{"formula": "AgRbGeF6", "sg": "P3m1", "xc": "HSE06@PBE", "theoretical band gap [eV]": 5.0}
{"formula": "BaYCuCoO5", "sg": "P4mm", "case": "+3% uniaxial strain along [100], other dimensions held", "xc": "DFT-PBE", "theoretical band gap [eV]": 0.0}
{"formula": "CdGePSb", "sg": "R3m", "xc": "DFT-PBEsol", "theoretical band gap [eV]": 0.0}
{"formula": "GaInS3", "sg": "R3c", "case": "+3% biaxial strain parallel to (0001)", "xc": "PBE0", "theoretical band gap [eV]": 1.6, "observed": "unstrained GaInS3 (P61): band gap = 2.73 eV (imaging spectroscopic ellipsometry)"}
{"formula": "AlSc2N3", "sg": "Immm", "case": "at the lattice parameters of Sc2GaN3", "xc": "RPBE", "theoretical band gap [eV]": 0.6}
{"formula": "WS2", "case": "2D slab", "xc": "DFT-PBEsol", "theoretical band gap [eV]": 1.9}
{"formula": "1T-HfSe2", "sg": "P-3m1", "xc": "HSEsol", "theoretical band gap [eV]": 0.8, "observed": "band gap = 1.13 eV"}
{"formula": "Hf2SrBaO6", "sg": "P4/mmm", "xc": "HSE06@PBE", "theoretical band gap [eV]": 5.5}
{"formula": "SnTiPb2O6", "sg": "Amm2", "case": "+3.6% shear deformation between [010] and [001]", "xc": "DFT-PBE", "remark": "doubtful: the cells may differ in a second way, such as a distortion that only some of them made, so their differences needn't come from the stated change", "theoretical band gap [eV]": 2.2}
{"formula": "GaIn3P2As2", "sg": "Cm", "case": "+1.5% biaxial strain parallel to (001)", "xc": "PBE+D3(BJ)", "remark": "doubtful: the gap is so narrow that the bands may be crossed or inverted", "theoretical band gap [eV]": 0.1}
{"formula": "MnAuC2O6", "sg": "R-3", "case": "pressurized to 20 GPa", "xc": "PW91", "remark": "doubtful: the cell isn't fully relaxed", "theoretical band gap [eV]": 0.0}
{"formula": "Ta2RuTiPb4O12", "sg": "I4/mmm", "xc": "DFT (r2SCAN)", "theoretical band gap [eV]": 0.0}
{"formula": "ZnCuRh4O8", "sg": "F-43m", "case": "-1.2% biaxial strain in the (111) plane", "xc": "PBE+U", "theoretical band gap [eV]": 0.0}
{"formula": "Hg2SnSe2Te", "sg": "Immm", "xc": "TPSS", "theoretical band gap [eV]": 0.0}
{"formula": "In2SeS", "sg": "Pm", "case": "(001) plane strained biaxially by +2.4%, remaining dimensions unchanged", "xc": "HSE06@PBE", "theoretical band gap [eV]": 0.8}
{"formula": "W2Se3S", "sg": "Cm", "case": "+3% biaxial strain parallel to (100)", "xc": "HSE06@PBE", "theoretical band gap [eV]": 1.1}
{"formula": "SnHgSb2Te5", "sg": "P3m1", "xc": "hybrid DFT (HSE06)", "theoretical band gap [eV]": 0.0}
{"formula": "Lu2NbVO8", "sg": "I-4", "xc": "DFT-PBE", "theoretical band gap [eV]": 2.7}
{"formula": "anti-Ruddlesden-Popper Ca4Sb2O", "case": "-1% biaxial strain parallel to (001)", "xc": "PBE0@PBE", "theoretical band gap [eV]": 2.3}
{"formula": "AsTaO4", "sg": "Cmmm", "xc": "DFT-PBEsol", "remark": "doubtful", "theoretical band gap [eV]": 0.9}
{"formula": "Mn4Te3Se", "sg": "Pm-3m", "xc": "DFT-PBEsol", "remark": "not the ground state", "theoretical band gap [eV]": 0.0}
{"formula": "ScBN2", "sg": "P3m1", "case": "at the lattice parameters of AlBN2", "xc": "GW (G0W0 from PBEsol)", "theoretical band gap [eV]": 3.1}
{"formula": "GeSiO4", "sg": "C222_1", "case": "+0.5% biaxial strain parallel to (010)", "xc": "HSE06+D3(BJ)", "theoretical band gap [eV]": 6.3}
{"formula": "Al2Ni", "sg": "I4/mmm", "case": "(001) plane strained biaxially by +1%, remaining dimensions unchanged", "xc": "DFT (LDA)", "theoretical band gap [eV]": 0.0}
{"formula": "TaTiSi2", "sg": "R-3m", "case": "-3% biaxial strain in the (0001) plane", "xc": "DFT-PBEsol", "theoretical band gap [eV]": 0.0}
{"formula": "NiMnBa2O6", "sg": "P4/mmm", "case": "+0.5% axial strain in the [110] direction", "xc": "DFT-PBEsol", "theoretical band gap [eV]": 0.0}
{"formula": "HgF2", "sg": "Fm-3m", "case": "pressurized to 2.5 GPa", "xc": "GW (G0W0 from PBE)", "theoretical band gap [eV]": 2.6}
{"formula": "CoAs2", "sg": "P2_1/c", "xc": "DFT (r2SCAN)", "theoretical band gap [eV]": 0.2, "observed": "band gap = 0.35 eV (thermal gap, approximate)"}
{"formula": "MoBe2", "sg": "Fd-3m", "case": "pressurized to 9 GPa", "xc": "hybrid DFT (HSE06)", "theoretical band gap [eV]": 0.0}
{"formula": "Hf3N2O3", "sg": "Cmcm", "xc": "HSE06@PBE", "theoretical band gap [eV]": 4.7}
{"formula": "ZrHf3O8", "sg": "P-4m2", "case": "-2.4% biaxial strain parallel to (001)", "xc": "PBE0@PBE", "theoretical band gap [eV]": 7.2}
{"formula": "Al3NPAs", "sg": "P3m1", "case": "+1.5% axial strain in the [0001] direction", "xc": "HSE03", "theoretical band gap [eV]": 0.0}